Calculations on Al$_5$Ag$_3$S$_9$ (P2$_1$, #4) with HSE yield a theoretical band gap of 3.04 eV.
With HSE, we obtain for Mg$_3$Ca$_2$H$_2$Si$_2$O$_8$ (P2$_1$/c, #14) a theoretical least direct gap of 6.04 eV.
With r²SCAN, we obtain for the (111) surface of C54 TiGe2 (Fddd) a surface energy of 1.26 J/m².
Calculations on Pt$_6$RhGe (I4mm, #107) with r²SCAN yield a volume of 15.4 Å³ per atom.
With r²SCAN, we obtain for Cu$_4$YO$_8$ (P-1, #2) (remark: the magnetic order is undecided) a largest atomic moment of 0.10 μB, a magnetisation of 0.08 T and a size of the spin polarisation at Fermi level of 97 %.
Calculations on Cd$_2$AgMgCa$_2$As$_4$ (C2/m, #12) with r²SCAN yield a magnetic moment of 0.00 μB per atom.
With r²SCAN, we obtain for Al$_2$Fe$_4$WTi (I4$_1$/amd, #141) a shear modulus of 163 GPa and a Young's modulus of 398 GPa.
Calculations on Mo$_4$Bi$_3$O$_{16}$ (Cc, #9) with r²SCAN yield a density of 6.74 g/cm³, a cohesive energy of 5.11 eV/atom and a states at Fermi level of 0.129 per eV per atom.
Calculations on C2SF6 (Cm) (no spin) with r²SCAN+rVV10 yield a volume of 13.0 Å³ per atom.
With r²SCAN, we obtain for W$_7$K$_2$N$_{12}$ (P-31m, #162) a formation energy of -0.47 eV per atom.
With r²SCAN, we obtain for a (310)-oriented surface of TaHf$_2$Si$_2$ (P4/mbm, #127) a surface energy of 2.61 J/m².
With r²SCAN, we obtain for CdMg$_4$Te$_5$ (I-4, #82) an electronic permittivity by r2SCAN of 5.35.
With r²SCAN, we obtain for a (111)-oriented surface of AlNiLa$_4$ (F-43m, #216) a surface energy of 0.89 J/m².
With r²SCAN+rVV10, we obtain for Ba$_2$Ge$_3$Si (Pnma, #62) a volume of 29.7 Å³ per atom.
Calculations on Pt$_7$IrSi$_2$ (Pmm2, #25) with r²SCAN yield a density of 17.45 g/cm³, an energy above competing phases of 89 meV/atom, a cohesive energy of 6.00 eV/atom and a states at Fermi level of 0.56 per eV per atom.
Calculations on dibarium nitride (Ba$_2$N) (R-3m, #166) with r²SCAN+rVV10 yield a theoretical band gap of 0.00 eV. Measurements on Ba2N (R-3m) find a band gap of 0 eV (metallic, no gap).
Calculations on CdCl2·H2O (C2/m) with r²SCAN+rVV10 yield a formation energy of -1.20 eV per atom. In the lab, CdCl2(H2O) (Pnma) shows a formation enthalpy of -688.4 kJ/mol, or -1.189 eV/atom (298 K).
With r²SCAN, we obtain for a (01-18)-oriented surface of La$_3$CsP$_2$Se$_2$ (R-3m, #166) a surface energy of 0.46 J/m².
Calculations on a (110)-oriented surface of TiSc$_2$O$_5$ (Cmc2$_1$, #36) with r²SCAN yield a semilocal electron affinity of 2.98 eV and a semilocal ionisation energy of 6.70 eV.
With r²SCAN, we obtain for the point defect V$_{\mathrm{Sc}}^{0}$ in Sc$_7$LuLa$_8$SbAsSe$_{12}$S$_8$Br$_2$ (P1, #1) (in the scandium-rich limit) a formation energy of 4.95 eV.
With r²SCAN, we obtain for RbScZr2O2N2 (R3m) a volume of 13.4 Å³ per atom.
With r²SCAN+U, scaled to measurement, we obtain for CaLaScHfO6 (Pc) an energy of Mn²⁺'s emission from r2SCAN+U of 2.20 eV.
With r²SCAN+U, we obtain for Rh$_2$Ni$_{13}$O$_{16}$ (R-3m, #166) a bulk modulus of 198 GPa.
With r²SCAN, we obtain for a (112)-oriented surface of TaCu$_5$Nd$_2$Ba$_4$O$_{14}$ (P4/mmm, #123) a work function of 4.25 eV.
With HSE, we obtain for BeZnCd$_2$Se$_4$ (I-4, #82) a theoretical band gap of 2.32 eV.
Calculations on Sn$_4$Sc$_{18}$N$_{17}$ (P-3m1, #164) with r²SCAN+rVV10 yield a density of 4.98 g/cm³, an energy above competing phases of 17 meV/atom, a cohesive energy of 6.38 eV/atom and a states at Fermi level of 0.13 per eV per atom.
Calculations on a (012)-oriented surface of CuAcAs$_2$ (P2$_1$/m, #11) with r²SCAN+rVV10 yield a surface energy of 1.00 J/m².
Calculations on the (001) surface of RbSc3Ru2Sn (I4/mmm) with r²SCAN yield a work function of 1.21 eV.
Calculations on PdTlO$_2$ (Imma, #74) with GGA-PBEsol yield a shear modulus of 27 GPa and a Young's modulus of 74 GPa.
Calculations on the (110) surface of CuInSnS4 (Imma) with r²SCAN yield an ionization energy of 5.70 eV.
Calculations on La$_2$BaO$_4$ (Fd-3m, #227) with r²SCAN yield a shear modulus of 28 GPa and a Young's modulus of 76 GPa.
Calculations on Mo$_6$Ga$_2$KN$_9$ (P-6, #174) with r²SCAN yield a density of 6.74 g/cm³, a cohesive energy of 5.14 eV/atom and a states at Fermi level of 0.114 per eV per atom.